Computed values

At the LAK level, calcium tungstate (CaWO4) [I41/amd] (remark: doubtful: it includes the strain energy of another functional's geometry) shows a formation energy of -2.90 eV per atom. Experimentally, CaWO4 (I41/a) has a formation enthalpy of -1645 kJ/mol (298 K, Barin's thermochemical tables).

According to PET-OMat-S (machine-learned potential), PtPd3Ag2 [P21/m] has a formation energy of -0.04 eV per atom.

At the rev-vdW-DF2 level, Cd4ZnTe5 [Cm] (remark: doubtful: it includes the strain energy of another functional's geometry) shows a formation energy of -0.39 eV per atom.

At the GGA-PBEsol level, Zn2CdS2Se [Cmc21] shows a formation energy of -0.71 eV per atom.

At the OFR2 level, Mg2Sn5 [P4/mbm] (remark: doubtful: it includes the strain energy of another functional's geometry) shows a formation energy of -0.02 eV per atom.

At the GGA-PBEsol level, ordered Cu2Cd0.5Hg0.5SnTe4 [Amm2] shows a formation energy of -0.15 eV per atom.

According to r²SCAN, Fe5Pd7 [C2/m] has a formation energy of -0.11 eV per atom.

According to DFT-LDA, ordered In0.6Ga0.4P0.8Sb0.2 [R3m] (remark: doubtful: it includes the strain energy of another functional's geometry) has a formation energy of -0.17 eV per atom.